compound & symmetry & system & method & remark & result & lab value \\
\hline
cubic Ir$_3$Si & Pm$\bar{3}$m, #221 & - & r2SCAN & - & density of states within about 0.2 eV of the Fermi energy 0.953 states/eV per atom; Fermi velocity averaged over the Fermi surface 2.812 10⁵ m/s & - \\
NiClI & - & sheet, +1% biaxial strain in its plane & PBE+U & - & largest local magnetic moment (spin contribution) 1.620 μB & - \\
CdZnTe2 & P3m1 & +0.75% biaxial strain in the (0001) plane & PBEsol+D3 & - & computed direct gap E$_g$,dir 1.074 eV & - \\
phenacite-type germanium nitride & - & uniaxial ε_[1$\bar{1}$00] = +2.25%, ε$_⊥$ = 0 & PBEsol & - & mean nearest-neighbour (NN) spacing 1.849 Å; shortest bond length from Ge to its first coordination sphere 1.847 Å; d$_{max}$ from Ge to its first coordination shell 1.870 Å & - \\
CsCoCrF6 & C2/m & - & PBE+U & - & unit-cell parameter a 12.96 Å; b lattice parameter 7.424 Å; c 7.453 Å; angle between the a and c axes of the conventional cell 124.9 ° & - \\
monoclinic Hf$_3$C$_2$N & C2/m, #12 & +2.25% biaxial strain in (010), no Poisson relaxation & PET-OMAD-S (machine-learned potential) & - & strain energy per atom 21.17 meV atom⁻¹; direction-averaged in-plane stress σ$_{ip}$ (positive for tension) 12.10 GPa & - \\
Ge3Si3N8 & Pm & +0.75% biaxial strain in the (001) plane & HSE06@PBE & - & computed direct gap E$_g$,dir 4.824 eV & - \\
WMoO6 & Pmm2 & - & PBEsol & - & ρ 5.597 g/cm^3; mean nearest-neighbour (NN) spacing 1.820 Å & - \\
CdZnO2 & P-4m2 & +4.5% shear strain between [110] and [001] & PET-OMAD-S (machine-learned potential) & - & strain energy per atom 3.314 meV atom⁻¹; shear stress 1.667 GPa & - \\
orthorhombic SiC (silicon carbide) & Imm2, #44 & - & GFN1-xTB (tight binding) & - & mean atomic volume 12.9 Å3/atom & SiC (R3m): volume = 10.33 Å³/atom (diffraction) \\
cubic ordered ZrCoSb$_{0.75}$P$_{0.25}$ & P$\bar{4}$3m, #215 & - & PBE & - & mean atomic volume 18.1 Å3/atom & - \\
orthorhombic VIrSi$_2$ & Pmc2$_1$, #26 & - & LDA & - & E$_f$ -0.43 eV/atom & - \\
trigonal K$_2$Sb$_2$Al$_2$O$_7$ & P$\bar{3}$m1, #164 & +1.2% shear deformation between [1$\bar{1}$00] and [0001] & PBEsol & - & strain energy per atom 0.065 meV atom⁻¹; shear stress 0.105 GPa & - \\
tetragonal Sr$_3$HfMoO$_7$ & I4mm, #107 & - & r2SCAN & doubtful: it includes the strain energy of another functional's geometry & E$_f$ -3.16 eV/atom & - \\
hexagonal TiSiC$_2$ & P6$_3$mc, #186 & under biaxial strain of +1.6% in the (11$\bar{2}$0) plane & SCAN & - & mean atomic volume 12.0 Å3/atom & - \\
YNbB4 & Pmmm & - & PET-OMAD-S (machine-learned potential) & - & E$_f$ -0.76 eV/atom & - \\
rhombohedral ZnIn$_5$ & R32, #155 & under biaxial strain of -0.5% in the (0001) plane & r2SCAN & doubtful & strain energy per atom 0.241 meV atom⁻¹ & - \\
Fe2TeO6 & P42/mnm & spins alternating (100) planes & PBEsol & - & mean atomic volume 10.6 Å3/atom & Fe2TeO6 (P42/mnm): volume = 10.71 Å³/atom (diffraction) \\
orthorhombic GaNbO$_4$ (gallium niobate) & Cmmm, #65 & - & MACE-MPA-0 (machine-learned potential) & - & G$_H$ 81.52 GPa; VRH-averaged elastic modulus E 211.5 GPa & - \\
rutile tin dioxide & P4$_2$/mnm, #136 & uniaxial [001] strain of -1% & PET-OMat-S (machine-learned potential) & without LO-TO splitting & maximum zone-center phonon frequency (no LO-TO splitting) 708 cm⁻¹ & unstrained SnO2 (rutile, P42/mnm): highest zone-centre phonon = 782 cm⁻¹ (single crystal, B2g, Raman active) \\
monoclinic SrHf$_5$ & P2/m, #10 & uniaxial [010] strain of +0.75% & r2SCAN & - & unit-cell parameter a 6.105 Å; b lattice parameter 3.203 Å; c 7.806 Å; ρ 10.72 g/cm^3; mean nearest-neighbour (NN) spacing 3.060 Å; shortest bond length from Sr to its first coordination sphere 3.203 Å & - \\
orthorhombic ordered Cd$_{0.2}$Hg$_{0.4}$Zn$_{0.4}$S & Imm2, #44 & under biaxial strain of -0.75% in the (010) plane & PBE & - & computed E$_g$ 0.55 eV & - \\
orthorhombic CsCu$_2$Br$_3$ & Cmcm, #63 & uniaxial [010] strain of +1% & PBE+D3 & - & hole effective mass m$_h$* harmonically averaged over directions 1.871 m_0 & - \\
orthorhombic ordered Hf$_{0.5}$Zr$_{0.5}$O$_2$ & Cmmm, #65 & - & PBEsol & - & ΔE (vs. Pban phase) 30.61 meV atom⁻¹ & - \\